compound; symmetry; system; functional; remark; result; observed
TaLaCa2O6; Pc, no. 7; Ag_Ca center (4-fold site), 1 in 8; r2SCAN+D3(BJ)-ATM; -; "net spin moment of the cell 1 μB; largest spin moment on one atom 0.387 μB"; -
Bi2GaY6; P-62m, no. 189; -; HSE12; -; density of states within about 0.4 eV of the Fermi level 0.828 states/eV per atom; -
Sr2Ba3Sb3; P63/mcm, no. 193; Ca_Sr center, 1 in 12; PBEsol; -; density of states within about 0.4 eV of the Fermi level 0.481 states/eV per atom; -
K2NiF4-type dicalcium silicate; I4/mmm, no. 139; -; HSE06; -; "computed widest gap near the Fermi level 6.113 eV; computed gap between filled and empty levels 6.113 eV"; -
AlMn2Si; I4/mmm, no. 139; (100) surface plane, 3.7 Å film; PBEsol; -; surface energy 1.89 J/m²; -
MnCaF6; Fm-3m, no. 225; (001) surface plane, 4.0 Å film; PBEsol; -; ionization potential 7.40 eV; -
Ga2Sc6O; Fm-3m, no. 225; N_i^0 center, 36-atom cell; vdW-DF3-opt2; -; density of states within about 0.4 eV of the Fermi level 0.884 states/eV per atom; -
NbW4Mo; Amm2; (110) surface, 7.8 Å film; PBEsol; -; density of states within about 0.2 eV of the Fermi level 0.825 states/eV per atom; -
Pb6S5; C2/m, no. 12; -; HSE03; -; density of states within about 0.4 eV of the Fermi level 0.151 states/eV per atom; -
HgMgS2; Pna21, no. 33; (010) surface plane, 12.2 Å film; HSE06; -; computed band gap 2.75 eV; -
quadruple perovskite CdCu3Fe4O12; -; V_Fe^0 center, 40-atom cell; r2SCAN+rVV10; -; "density of states within about 0.4 eV of the Fermi level 0.239 states/eV per atom; spin polarisation near the Fermi level -39.54 %; net spin moment of the cell 22.19 μB; largest spin moment on one atom 3.836 μB"; -
Zr3S2Se3Te; Cm; -; r2SCAN+D3(BJ); -; energy of formation -1.58 eV per atom; -
hexagonal close-packed magnesium; -; -; PBEsol; -; density of states within about 0.4 eV of the Fermi level 0.397 states/eV per atom; -
Zr5Te4; I4/m; Cd substituting for Zr (12-fold site), 1 in 15; LDA; doubtful: it includes the strain energy of another functional's geometry; substitution energy 0.92 eV; -
Al2PSb; Cm, no. 8; As_Sb center (site 1 of 3), 11.1% As; GW (G0W0@r2SCAN); -; "computed widest gap near the Fermi level 1.521 eV; computed gap between filled and empty levels 1.521 eV"; -
Y4In2O9; Cm; -; r²SCAN; doubtful; hole mass (harmonic mean over directions) 2.150 m_e; -
CaRhBi; Pnma; -; PBEsol; -; elastic Debye temperature 207.5 K; -
Sn3TiS6Se2; P-3m1, no. 164; V_S^0 center (site 1 of 3), 36-atom cell; rVV10; -; "mean outward shift of the defect site's first shell of neighbours 0.054 Å; largest shift of a host atom 0.690 Å"; -
BiK2Rb; P-6m2, no. 187; (11-20) surface plane, 15.4 Å film; PBEsol; doubtful; work function 2.69 eV; -
YSc2N3; Pmmn; Hf substituting for Sc (site 1 of 2), 1 in 8; OFR2; -; computed gap between filled and empty levels 0.000 eV; -
PtTe; -; slab cut parallel to the (101) plane, about 14 Å thick, with S for the outermost Te; PBEsol; -; "mean distance to the nearest neighbour 2.469 Å; height between the outermost atoms 10.46 Å; distance from a replaced site to the nearest atom of the rest of the film 2.257 Å"; -
BiGa4In; P6/mmm, no. 191; (11-20) surface plane, 4.7 Å film; PBEsol; doubtful; density of states within about 0.2 eV of the Fermi level 0.428 states/eV per atom; -
AlZnCuPd; F-43m, no. 216; (110) surface plane, 8.4 Å film; r2SCAN+SOC; doubtful: the k-mesh, or the interpolation on it, may be too coarse; work function 4.77 eV; -
β-magnesium molybdate; -; Au_Mg center (site 2 of 2), 1 in 4; HSE06; -; "computed widest gap near the Fermi level 2.223 eV; computed gap between filled and empty levels 2.223 eV; net spin moment of the cell 1 μB; largest spin moment on one atom 0.583 μB"; undoped MgMoO4 (C2/m): band gap 4.97 eV (single crystal, optical absorption edge)
Pd4RhY5; P4/mmm, no. 123; -; PBEsol; -; computed band gap 0.00 eV; -
AgPd2La3; R-3c, no. 167; Ag_Pd^0 center, 24-atom cell; r²SCAN; -; density of states within about 0.4 eV of the Fermi level 0.891 states/eV per atom; -
PbO2 (lead dioxide); Pnma, no. 62; (001) surface plane, 14.1 Å film; HSE06; doubtful: the cells may differ in a second way, such as a distortion that only some of them made, so their differences needn't come from the stated change; computed band gap 0.83 eV; bulk PbO2 (β, P42/mnm): optical gap 1.7 eV
AlSc3N2; P63/mmc, no. 194; S_N center, 1 in 16; LDA; -; density of states within about 0.4 eV of the Fermi level 0.382 states/eV per atom; -
Al7P4Sb3; R3, no. 146; P_Sb^0 center, 42-atom cell; r²SCAN; -; "mean outward shift of the defect site's first shell of neighbours -0.207 Å; largest shift of a host atom 0.216 Å"; -
Sc2C; P-3m1; -; HSE06; doubtful: it includes the strain energy of another functional's geometry; energy of formation -0.57 eV per atom; -
InScTe3; Cmc21, no. 36; 2D slab, 1 layer; r²SCAN; -; ionization potential 5.43 eV; -
Sn3Ge5C2; Imm2, no. 44; P_Ge center (next to 2 Ge and 2 Sn), 1 in 25; LDA; -; density of states within about 0.4 eV of the Fermi level 0.203 states/eV per atom; -